Calculated properties

hexagonal Al2InGaO6 (P-6m2), on the lattice of Sc2InGaO6 by r2SCAN -> calculated band gap 1.95 eV
rhombohedral ZnSiN2 (R3m) by PBEsol -> me* 0.22 mₑ
monoclinic Fe4CoPtNi4 (Pm), +3% biaxial strain in the (001) plane by MACE-MPA-0 (machine-learned potential) -> mean atomic volume 12.4 Å³ per atom
cubic WSiO4 (F-43m) by PBE -> calculated density 3.377 g/cc, ⟨dNN⟩ 1.674 Å, lattice parameter along the a axis 8.157 Å, average of the 4 shortest interatomic distances from the W site 1.904 Å
monoclinic Hf2TiCrN4 (P2/m), +3% biaxial strain in the (100) plane by MACE-MPA-0 (machine-learned potential) -> mean atomic volume 10.8 Å³ per atom
tetragonal InBi (P4/nmm), +1.5% biaxial strain in the (001) plane by LDA (remark: doubtful: the k-mesh, or the interpolation on it, may be too coarse) -> ⟨vF⟩ 6.229 10⁵ m/s
orthorhombic CuBiTeSe (Pmc21), +1% biaxial strain in the (100) plane by revPBE (remark: doubtful: the gap is so narrow that the bands may be crossed or inverted) -> calculated band gap 0.11 eV
orthorhombic SiS2 by PBE+D3(BJ) -> lowest zone-center optical phonon frequency (negative if imaginary) 84.93 cm-1, ε∞ (isotropic average) 4.271
Cd3Hg2S3Se2 (R3m), -1% biaxial strain in the (0001) plane by Stillinger-Weber (force field) -> mean atomic volume 25.7 Å³ per atom
hexagonal NbReSi (P-62m) by MS2 (remark: doubtful: it includes the strain energy of another functional's geometry) -> heat of formation -0.42 eV per atom
tetragonal NaLaTi2O6 (I-42m), -2.4% biaxial strain in the (001) plane by HSE06 -> calculated band gap 3.63 eV
AlB7N8 (Cm), +1% biaxial strain in the (001) plane by GFN1-xTB (tight binding) -> total energy per atom referenced to zero strain 3.099 meV/atom, average in-plane normal stress (+ tensile, − compressive) 7.516 GPa
tetragonal HfO2, +1% biaxial strain in the (001) plane by rVV10 -> mean atomic volume 11.6 Å³ per atom [measured: unstrained HfO2 (P21/c): volume = 11.53 Å³/atom (diffraction)]
cubic ZrPb (Pm-3m) by LDA -> D(E) averaged from about 0.2 eV below to about 0.2 eV above EF 1.456 states/eV per atom
tetragonal BaTiO3 (P4mm), -1% uniaxial strain along [100] by optB86b-vdW (remark: doubtful) -> orientationally averaged effective hole mass (harmonic average) 1.240 mₑ
tetragonal Al3PAs2 (I-4m2) by PBE (remark: doubtful) -> me* 0.33 mₑ
cubic GeSe (F-43m) by PET-OMAD-S (machine-learned potential) (remark: doubtful: it includes the strain energy of another functional's geometry) -> heat of formation 0.08 eV per atom [measured: GeSe (Pnma): formation enthalpy = -50.3 kJ/mol (298.15 K)]
trigonal In3GaTe2Se2 (P3m1) by PET-OMAD-S+D3(BJ) (machine-learned potential) -> shear modulus (VRH average) 15.74 GPa, VRH-averaged elastic modulus E 40.71 GPa, c11 62.54 GPa, c12 23.33 GPa, c13 17.18 GPa, c33 56.17 GPa
HgTlAsCl (P3m1), at 2 GPa by rev-vdW-DF2 -> mean atomic volume 29.3 Å³ per atom
ZrPt3Si4 (Pm) by SevenNet-l3i5 (machine-learned potential) (remark: without LO-TO splitting) -> top zone-centre optical mode 376 cm-1
TiGe (F-43m), on the lattice of SnGe by PBEsol -> ⟨dNN⟩ 2.645 Å, average of the 4 shortest interatomic distances from the Ti site 2.645 Å
trigonal InGa2P3 (P3m1), -3.6% biaxial strain in the (11-20) plane by PET-OMAD-S (machine-learned potential) (remark: without LO-TO splitting) -> top zone-centre optical mode 388 cm-1
monoclinic NiZnTe3O8 (C2) by r2SCAN -> largest atomic spin magnetic moment 1.690 μ_B
Ge2CO6 (C2), -0.8% biaxial strain in the (001) plane by HSE06@PBE -> calculated band gap 5.70 eV